Calculated properties

- anatase HfO2 (I41/amd): SCAN calculated band-gap energy 4.97 eV [experiment: HfO2 (phase not stated): band gap = 5.6 eV]
- monoclinic LuTaO4 (P2/c): HSE06@PBE calculated band-gap energy 6.29 eV
- rhombohedral ScBi2FeO6 (R3), (0001) plane strained biaxially by -1%: HSE06 calculated band-gap energy 3.31 eV
- monoclinic Pb2SnSeTe2 (Cm), (100) plane strained biaxially by -1.5%: r²SCAN calculated band-gap energy 0.49 eV
- ScInAlGaO6 (R3), -2.25% biaxial strain in the (0001) plane: HSE06 calculated band-gap energy 4.99 eV
- 1T-SnSSe, (0001) plane strained biaxially by -0.5%: PW91 calculated band-gap energy 0.76 eV [experiment: SnSSe (alloy, P-3m1): band gap = 1.59 eV (nanostructure, diffuse reflectance)]
- monoclinic NaTlSb2S4 (C2/m): PBE0@PBE calculated band-gap energy 1.30 eV
- orthorhombic TiSiO4 (Cmmm): GGA-PBEsol calculated band-gap energy 1.05 eV
- cubic YPtBi (F-43m), uniaxial [111] strain of -1%: GGA-PBEsol calculated band-gap energy 0.00 eV
- tetragonal ZrTiO4 (I-4m2): GW (G0W0 from PBEsol) calculated band-gap energy 3.82 eV [experiment: ZrTiO4 (alloy, Pbcn): band gap = 3.65 eV (diffuse reflectance at room temperature)]
- AuBr, ultrathin sheet: vdW-DF calculated band-gap energy 0.60 eV
- trigonal ZnSiSb2 (P3m1), uniaxial [0001] strain of +3.6%: SCAN calculated band-gap energy 0.00 eV
- hexagonal MoSeTe (P-6m2), (0001) plane strained biaxially by +2%: rev-vdW-DF2 calculated band-gap energy 0.00 eV
- K2CdHgCl6 (P4/mmm), at 1.5 GPa: GGA-PBEsol calculated band-gap energy 0.00 eV
- rhombohedral Sn2Zn3O5 (R3m): GGA-PBE calculated band-gap energy 0.00 eV
- BaMg2P2 (P-3m1), on the lattice of BaCd2P2: LDA calculated band-gap energy 0.98 eV
- orthorhombic Sn5Ge3O8 (Imm2), (001) plane strained biaxially by +0.75%: HSE06@PBE calculated band-gap energy 0.92 eV
- trigonal Cu2InScO4 (P-3m1): GGA-PBE calculated band-gap energy 0.63 eV
- orthorhombic Nb2Co2CuAg (Pmma): r²SCAN+rVV10 calculated band-gap energy 0.00 eV
- hexagonal WO3 (P6/mmm), uniaxial [11-20] strain of +1%: HSE06@PBE calculated band-gap energy 2.16 eV [experiment: WO3 (P6/mmm): band gap = 2.81 eV (nanostructure, UV-vis diffuse reflectance)]
- trigonal WMoSTe3 (P3m1): GW (G0W0 from PBE) calculated band-gap energy 0.79 eV
- orthorhombic MgCdSe2 (Fdd2): HSE06@PBE calculated band-gap energy 2.45 eV
- SnSi2Ge3 (P3m1), +3% biaxial strain in the (0001) plane: LDA calculated band-gap energy 0.00 eV
- rhombohedral Hf2Zr2C3N (R-3m), (10-10) plane strained biaxially by +0.8%: WC calculated band-gap energy 0.00 eV